Simulation summary

crystal & space group & method & mean atomic volume [Å³/atom] & observed \\
\hline
orthorhombic NbIr & Pnma, orthorhombic & HISS & 15.8 & NbIr (P4/mmm): volume 15.66 Å³/atom (diffraction) \\
RuScSr2O6 & C2/m & r2SCAN meta-GGA & 12.7 & - \\
Ce4Pt3Au & Pmm2 & DFT-LDA & 22.5 & - \\
monoclinic HgBi$_2$O$_4$ & C2/m, monoclinic & MACE-MPA-0 (machine-learned potential) & 20.1 & - \\